DFT results

We ran PET-MAD-S 1.6+D3(BJ) (machine-learned potential) on Rb2CdF2Cl2 (I4/mmm, #139) (at a pressure of 6 GPa) (remark: without LO-TO splitting) and found that its top optical phonon is 450 cm⁻¹.
When AgCuCdSiTe4 (I-4, #82) ((110) plane strained biaxially by +2%) is calculated with hybrid DFT (HSE06) (remark: without LO-TO splitting), the top optical phonon is 353 cm⁻¹.
We ran SevenNet-0 (machine-learned potential) on ordered HgS0.8Te0.2 (I-4m2, #119) (in the Cd5S4Te lattice) (remark: without LO-TO splitting) and found that its top optical phonon is 249 cm⁻¹.
When BiSeBr (P21/m, #11) ([010]–[100] shear strain: +2.25%) is calculated with r2SCAN+D3(BJ) (remark: without LO-TO splitting), the top optical phonon is 183 cm⁻¹. When BiSeBr (Pnma) is measured, the highest zone-centre phonon is 180 cm⁻¹ (film, Raman).
When VFe3Se4 (P-43m, #215) is calculated with DFT (r2SCAN) (remark: doubtful; without LO-TO splitting), the top optical phonon is 294 cm⁻¹.
We ran DFT (r2SCAN) on rock-salt InN (Fm-3m, #225) ([110]–[001] shear strain: +4.5%) (remark: without LO-TO splitting) and found that its top optical phonon is 282 cm⁻¹. Experimentally, InN (F-43m) has a highest zone-centre phonon of 457 cm⁻¹ (film, Raman scattering).
We ran MACE-MPA-0 (machine-learned potential) on ordered CdSn0.5Si0.5P2 (I-42m, #121) (remark: without LO-TO splitting) and found that its top optical phonon is 404 cm⁻¹.
When HfNbSi2O7 (C2, #5) is calculated with DFT-PBEsol (remark: without LO-TO splitting), the top optical phonon is 1151 cm⁻¹.
We ran SevenNet-l3i5 (machine-learned potential) on MnGa2S2Se2 (P1, #1) (remark: without LO-TO splitting) and found that its top optical phonon is 315 cm⁻¹.
When Cu2CdVS2Se2 (Fmm2, #42) is calculated with DFT-PBEsol (remark: without LO-TO splitting), the top optical phonon is 408 cm⁻¹.
When HfCr5Ga2 (P-4m2) is calculated with DFT (r2SCAN) (remark: without LO-TO splitting), the top optical phonon is 352 cm⁻¹.
We ran PET-OMAD-S (machine-learned potential) on GaAl3N4 (Pm) (remark: without LO-TO splitting) and found that its top optical phonon is 717 cm⁻¹.
We ran DFT-PBEsol on Pb2SnS2Te (P-3m1, #164) (at a pressure of 6 GPa) (remark: without LO-TO splitting) and found that its top optical phonon is 241 cm⁻¹.
When La3Y3InGa2Ge3 (C2, #5) is calculated with DFT-PBEsol (remark: without LO-TO splitting), the top optical phonon is 194 cm⁻¹.
When Ga4BP4Sb (R3m, #160) (at a pressure of 3 GPa) is calculated with DFT (r2SCAN) (remark: without LO-TO splitting), the top optical phonon is 576 cm⁻¹.
We ran DFT-PBEsol on CsKLi2Te2 (P-3m1) (remark: without LO-TO splitting) and found that its top optical phonon is 270 cm⁻¹.